Crystal, Space group, Case, lab value, Method, Remark, Calculated electronic band gap [eV]
monoclinic Sr2GaTaO6, #12, constrained to the Sr2InTaO6 lattice, -, HSE06, -, 5.4
Sb3AlNAs3, Cm, -3% biaxial strain in the (001) plane, -, HSE06, -, 0.0
β-HgS, F-43m, "+1% uniaxial strain along [001], other dimensions held", "HgS (F-43m): optical gap 0.54 eV (film, absorption edge from transmission and reflection)", HSEsol, -, 0.3
rhombohedral ordered Sn0.75Ge0.25O2, #148, -, -, MS2, -, 1.2
LaYTl2TeS3, Pm, -, -, DSH, -, 2.3
rhombohedral Rb3ScBr6, #148, -, -, DSH, -, 7.2
hexagonal YN, #194, applied [1-100]–[11-20] shear of +4.5%, unstrained YN (Fm-3m): band gap 1.5 eV, r2SCAN+rVV10, -, 1.1
orthorhombic In2TeMoO8, #65, -, -, r2SCAN+D3(BJ), doubtful, 0.2
Li2SnGeSe2S2, Fmm2, -, -, GW (G₀W₀@PBEsol), -, 2.3
cubic ScCo2Pb, #225, -, -, HSE06, -, 0.0
orthorhombic NaIn2I3, #71, (010) plane strained biaxially by -4.5%, -, HSE06, -, 1.9
B3 MgTe, -, -, band gap 3.6 eV, evGW0@r2SCAN, -, 4.0